When Mg2 O1 Sc6 (Fm-3m) is calculated with PET-OMAD-S (machine-learned potential) (remark: without LO-TO splitting), the highest optical phonon frequency at Γ is 396 1/cm. We ran r2SCAN on Au2 Br6 Ra1 (Immm) (remark: without LO-TO splitting) and found that its highest optical phonon frequency at Γ is 232 1/cm. We ran rVV10 on Br1 N1 Ti1 (R-3m) (-3% uniaxial strain along [11-20], other dimensions held) (remark: without LO-TO splitting) and found that its highest optical phonon frequency at Γ is 584 1/cm. We ran N12 on CdY2Ag (Fm-3m) (remark: without LO-TO splitting) and found that its highest optical phonon frequency at Γ is 141 1/cm. When Ag2 As3 Cu1 Sr3 (R32) (-3% biaxial strain in the (10-10) plane) is calculated with r2SCAN (remark: without LO-TO splitting), the highest optical phonon frequency at Γ is 233 1/cm. When Al2 C1 O1 (I-42d) (-2% uniaxial strain along [100]) is calculated with r2SCAN (remark: without LO-TO splitting), the highest optical phonon frequency at Γ is 836 1/cm. When C1 N1 (Pnnm) (+1% uniaxial strain along [010], other dimensions held) is calculated with MACE-MPA-0+D3(BJ) (machine-learned potential) (remark: without LO-TO splitting), the highest optical phonon frequency at Γ is 1172 1/cm. When unstrained C1 N1 (Pbca) is measured, the highest zone-centre phonon is 2340 cm⁻¹ (20 K, Raman spectroscopy). We ran r2SCAN on CaF2-type FeSi2 (remark: without LO-TO splitting) and found that its highest optical phonon frequency at Γ is 326 1/cm.